Calculated properties

Task: estimate the r2SCAN result for iron antimonide (FeSb2) (I4/mcm) (+1% uniaxial strain along [001]).
Answer: computed band gap Eg 0.00 eV
In the lab, unstrained FeSb2 (marcasite, Pnnm) shows a band gap of 0.03 eV (single crystal, electrical resistivity).

Q: What does PBEsol give for barium strontium hafnium oxide (BaSrHf2O6) (Fm-3m)?
A: The computed band gap Eg is 3.59 eV.

Task: estimate the PBEsol result for hafnium molybdenum nitride (HfMoN2) (P-3m1) (+2% biaxial strain in the (0001) plane).
Answer: computed band gap Eg 0.00 eV

Task: estimate the HSE06@PBE result for calcium zinc oxide (CaZn2O3) (R3) (at 5 GPa).
Answer: computed band gap Eg 3.30 eV